First-principles data

tetragonal B4PAsSb2 [I-42m] / PBEsol / V/N 15.1 Å³ per atom
fcc Pt, under uniaxial strain of -0.8% in the [110] direction / EAM (force field) / V/N 15.0 Å³ per atom [experiment: unstrained Pt (Fm-3m): volume = 15.09 Å³/atom (diffraction)]
bcc Ta, biaxially strained by -0.5% in the (001) plane / r²SCAN / V/N 18.0 Å³ per atom [experiment: unstrained Ta (Im-3m): volume = 18.06 Å³/atom (diffraction)]
cubic AgAl3 [Pm-3m] / PET-OMAD-S (machine-learned potential) / V/N 16.3 Å³ per atom